Simulation summary

| Compound | Space group | System | Functional | Remark | Electron effective mass [mₑ] | expt. |
|---|---|---|---|---|---|---|
| InAl₂AsSb₂ | #8 | - | LDA | - | 0.07 | - |
| LaYGa₂O₆ | #155 | - | PBEsol | - | 0.51 | - |
| MgTiO₃ | #99 | pressurized to 5 GPa | SCAN | doubtful | 0.92 | - |
| wurtzite InP | P63mc | -3% biaxial strain in the (11-20) plane, other dimensions held | PBEsol | - | 0.08 | InP (P63mc): electron mass 0.078 m_e (nanostructure, along c, magneto-photoluminescence up to 29 T) |
| W₃MoS₈ | #44 | under uniaxial strain of -1% in the [100] direction | GFN1-xTB (tight binding) | - | 0.89 | - |
| Ba₂SrZr₃O₉ | #164 | - | PBE | - | 0.50 | - |
| MgZnSe₂ | #156 | - | PBE | - | 0.13 | - |
| PbSnCl₄ | #12 | - | GLLB-SC | - | 0.85 | - |
| wurtzite CdTe | #186 | - | mBJ | - | 0.15 | CdTe (zincblende, F-43m): electron mass 0.1 m_e (300 K) |
| Pb₅CdTe₆ | #12 | uniaxial [100] strain of +2%, laterally clamped | PBEsol | doubtful: the gap is so narrow that the bands may be inverted | 0.17 | - |
| rutile GeO2 | P42/mnm | -0.5% biaxial strain in the (001) plane | PBEsol | - | 0.23 | - |
| γ-Li₃AsO₄ | #62 | ε_biax = +1.5% in the (001) plane, all other strains zero | PBE | doubtful: the differences between the cells may be largely numerical noise or rounding | 0.62 | - |